{"formula": "Cs2W3O9(TeO3)", "sg": "P63", "xc": "HSEsol", "formation energy [eV/atom]": -2.06}
{"formula": "orthorhombic strontium zirconium trioxide", "sg": "Pnma", "xc": "B3LYP", "formation energy [eV/atom]": -3.61, "measured": "formation enthalpy -1767.3 kJ/mol, or -3.6634 eV/atom (298 K)"}
{"formula": "monoclinic potassium lutetium double tungstate", "xc": "r²SCAN+D3", "formation energy [eV/atom]": -2.78}
{"formula": "BaH2", "sg": "Pnma", "xc": "RPBE", "formation energy [eV/atom]": -0.44, "measured": "formation enthalpy -40.9 kcal/mol (distorted PbCl2 type)"}
{"formula": "B6P", "sg": "R-3m", "xc": "LAK", "formation energy [eV/atom]": -0.35, "measured": "formation enthalpy -129.7 kJ/mol (298 K, from white phosphorus; uncertainty up to 25 kcal/mol; assumed Debye temperature used, vapour equilibrium)"}
{"formula": "rock-salt hafnium(IV) carbide", "xc": "HSE06, corrected for spin-orbit coupling", "formation energy [eV/atom]": -1.03, "measured": "formation enthalpy -225.9 kJ/mol, or -1.171 eV/atom (cubic, 298 K)"}
{"formula": "α-MnMoO4", "sg": "C2/m", "xc": "r²SCAN+U", "formation energy [eV/atom]": -2.05, "measured": "formation enthalpy -284.8 kcal/mol (298 K, solution calorimetry)"}
{"formula": "C15 MgCu2", "xc": "r2SCAN", "formation energy [eV/atom]": -0.13, "measured": "formation enthalpy -33.9 kJ/mol, or -0.117 eV/atom (MgCu2 type (C15), 298 K)"}
{"formula": "Ag8SnSe6 (silver tin selenide)", "sg": "Pmn21", "xc": "PBE", "remark": "it relaxed far from the starting structure", "formation energy [eV/atom]": -0.15, "measured": "formation enthalpy -320.4 kJ/mol (EMF with Ag4RbI5 solid electrolyte)"}
{"formula": "delafossite CuAlO2", "sg": "R-3m", "xc": "r²SCANh", "formation energy [eV/atom]": -2.33}
{"formula": "half-Heusler titanium nickel stannide", "xc": "vdW-DF-cx", "formation energy [eV/atom]": -0.57}
{"formula": "Si2ON2", "sg": "Cmc21", "xc": "PBE0", "formation energy [eV/atom]": -1.74, "measured": "formation enthalpy -887.5 kJ/mol, or -1.84 eV/atom (sinoite, 298.15 K)"}
{"formula": "CsLu7S11", "sg": "Cmce", "xc": "vdW-DF3-opt2", "formation energy [eV/atom]": -2.10}
{"formula": "C14 TiCr2", "sg": "P63/mmc", "xc": "HSE06", "formation energy [eV/atom]": 0.27}
{"formula": "wurtzite MgTe", "sg": "P63mc", "xc": "revTPSS", "formation energy [eV/atom]": -0.91, "measured": "formation enthalpy -209.3 kJ/mol, or -1.085 eV/atom (wurtzite, 298 K)"}
{"formula": "L21 Ni2VSn", "xc": "LDA", "formation energy [eV/atom]": -0.15}
{"formula": "β-Ge3N4", "sg": "P63/m", "xc": "OFR2", "formation energy [eV/atom]": -0.14, "measured": "Ge3N4 (phase not stated): formation enthalpy -68.2 kJ/mol, or -0.101 eV/atom (298 K)"}
{"formula": "intermetallic NbPt3", "sg": "P21/m", "xc": "r²SCAN+D4", "formation energy [eV/atom]": -0.73}
{"formula": "LaAl", "sg": "Cmcm", "xc": "r²SCAN+D4", "formation energy [eV/atom]": -0.46}
{"formula": "alpha-beryllium dihydride", "sg": "Ibam", "xc": "OFR2", "formation energy [eV/atom]": -0.08, "measured": "BeH2 (phase not stated): formation enthalpy -4.6 kcal/mol, or -0.0665 eV/atom (298.15 K)"}
{"formula": "nantokite (copper monochloride)", "xc": "SCAN", "formation energy [eV/atom]": -0.54, "measured": "formation enthalpy -137.5 kJ/mol, or -0.7128 eV/atom"}
{"formula": "double perovskite Cs2NaFeCl6", "sg": "Fm-3m", "xc": "BLYP", "formation energy [eV/atom]": -1.57}
{"formula": "PbTaSe2 (lead tantalum selenide)", "sg": "P-6m2", "xc": "r²SCAN, corrected for spin-orbit coupling", "formation energy [eV/atom]": -0.76}
{"formula": "melilite-type Ca2ZnSi2O7", "xc": "PBE0", "formation energy [eV/atom]": -2.87}